DFT results

titanium niobium nitride Ti4Nb3N7 (space group C2/m), V_N[0] (site 4 of 4), 42-site supercell by DFT-PBEsol → D(E) averaged from about 0.4 eV below to about 0.4 eV above EF 0.404 states/eV per atom
Al3B3P4As2 (space group Cm), Cd_Al (site 1 of 3), substituted fraction x = 1/6 by DFT-PBEsol → energy of substitution 1.24 eV
intermetallic La3Rh2CuIn3 (space group P-62m) by PET-OMAD-S (machine-learned potential) → elastic stiffness constant C44 42.86 GPa, νH 0.369, polycrystalline longitudinal sound velocity 3.516 km/s, polycrystalline transverse sound velocity 1.603 km/s, θD from the mean sound velocity 191.0 K
CaBi2O4 (space group C2/m), (001) surface, 12.2 Å film by vdW-DF-C09 → surface energy 0.46 J m-2
NiS2 (space group Pnnm), (100) surface, 9.0 Å film by DFT (LDA) (remark: doubtful: it includes the strain energy of another functional's geometry) → surface energy 0.89 J m-2
TaIr (space group Pmma), (100) surface, 6.9 Å film by BLYP → work function 3.81 eV
vanadium molybdenum phosphide VMoP2 (space group P-3m1) by DFT-PBEsol → elastic stiffness constant C13 160.0 GPa, elastic stiffness constant C33 456.6 GPa, elastic stiffness constant C44 239.3 GPa, νH 0.213, polycrystalline longitudinal sound velocity 8.044 km/s, polycrystalline transverse sound velocity 4.859 km/s
intermetallic Ti3Nb2Ru5 (101) (space group P4/mmm), 9.0 Å thick by DFT-PBEsol → surface energy 3.00 J m-2
Sc3SiS2 (space group Immm), neutral S interstitial, 30-atom cell, from the pure elements by WC (remark: doubtful: it includes the strain energy of another functional's geometry) → E_form 0.89 eV
intermetallic TiRh4Al5 (space group P4/mmm), V_Al[0] (site 2 of 3), 40-atom supercell, referenced to the pure elements by MACE-MPA-0 (machine-learned potential) → E_form 2.69 eV
hafnium sulfide Hf2S3 (space group C2/m), (010) slab, 15.9 Å thick by MACE-MPA-0 (machine-learned potential) → surface energy 0.53 J m-2
Zn3HgSe3Te (space group P3m1), V_Te[0], 32-site supercell by DFT (r2SCAN) → average outward relaxation of the first-neighbor shell around the defect -0.369 Å, greatest distance moved by any host atom 0.712 Å
intermetallic Co4Ni3Cu3 (space group P3m1) by DFT (LDA) → D(E) averaged from about 0.4 eV below to about 0.4 eV above EF 0.982 states/eV per atom, spin polarisation of the electronic states near the Fermi level -60.47 %, largest atomic spin magnetic moment 1.679 μ_B
Mg12Zn2InGa3 (space group P-6) by SevenNet-0 (machine-learned potential) → average volume per atom 20.7 A^3/atom
intermetallic DyHg (space group Pm-3m) by PBEsol+SOC → computed Eg 0.00 eV
Cs2S (space group Pnma) by PET-OMat-S (machine-learned potential) → average volume per atom 42.4 A^3/atom; vs measured: volume = 39.93 Å³/atom (diffraction)